Calculated properties

Calculations on AgScSe2 (R-3m) with r2SCAN yield a computed band gap of 1.30 eV. Calculations on monoclinic SmBiAl<sub>2</sub>Mo<sub>2</sub>O<sub>12</sub> (P2<sub>1</sub>, No. 4) with r2SCAN (remark: 4f moments left out) yield a magnetic moment of 0.00 μB per atom. With r2SCAN, we obtain for TlNbO2F2 (Pc) a density of 6.48 g/cm³, an energy above competing phases of -1 meV/atom and a cohesive energy of 5.38 eV/atom. With r2SCAN+rVV10, we obtain for monoclinic LiGaGe<sub>2</sub>Si<sub>5</sub>As<sub>2</sub> (Cm, No. 8) a volume of 20.7 Å³ per atom. With r2SCAN+rVV10, we obtain for tetragonal ordered Mg<sub>0.5</sub>Hg<sub>0.25</sub>Cd<sub>0.25</sub>Se (I-42m, No. 121) a volume of 27.3 Å³ per atom. With Boltzmann equation in r2SCAN, we obtain for orthorhombic RbTlAl<sub>2</sub>O<sub>4</sub> (Pbca, No. 61) (temperature: 400) a mean width of the phonons, as a share of their frequency, at 400 K by the Boltzmann equation in r2SCAN of 6.45 % and a share of the lattice thermal conductivity that is tunnelling between modes at 400 K by the Boltzmann equation in r2SCAN of 59.92 %. With r2SCAN+rVV10, we obtain for the (11-23) surface of Te3Se3 (R-3) a surface energy of 0.22 J/m². Calculations on zircon-type LuVO<sub>4</sub> (I4<sub>1</sub>/amd, No. 141) (temperature: 300) with Boltzmann equation in the hybrid HSE06 yield a mean lattice thermal conductivity at 300 K by the Boltzmann equation in HSE06 of 6.44 W/(m K), a lattice thermal conductivity in its worst direction at 300 K by the Boltzmann equation in HSE06 of 6.03 W/(m K), a ratio of the best direction's lattice thermal conductivity to the worst's at 300 K by the Boltzmann equation in HSE06 of 1.20, a mean width of the phonons, as a share of their frequency, at 300 K by the Boltzmann equation in HSE06 of 2.25 % and a share of the lattice thermal conductivity that is tunnelling between modes at 300 K by the Boltzmann equation in HSE06 of 4.83 %. Measurements on LuVO4 (I41/amd) find a thermal conductivity of 8 W/(m K) (single crystal, along c, undoped, approximate literature average). With r2SCAN+U with independent particles and r2SCAN+U's gap, where absorption reaches 1 per μm, we obtain for orthorhombic V<sub>2</sub>WO<sub>6</sub> (Pbcn, No. 60) (remark: 0.40 eV above the gap) a photon energy at which absorption reaches 1 per μm of 0.71 eV. Calculations on trigonal Li<sub>3</sub>Ag<sub>2</sub>F<sub>4</sub> (P-3m1, No. 164) with r2SCAN yield a bulk modulus of 85 GPa. Calculations on tetragonal Be<sub>2</sub>SiO<sub>4</sub> (I-4, No. 82) with HSE06 yield a computed band gap of 8.07 eV. As measured, Be2SiO4 (R-3) has a band gap of 8.5 eV (single crystal, 300 K, estimate from VUV reflection and luminescence excitation spectra). Calculations on Cs8AuTl6In5 (C2/c) with r2SCAN+rVV10 yield a density of 5.95 g/cm³, an energy above competing phases of 13 meV/atom and a cohesive energy of 2.14 eV/atom.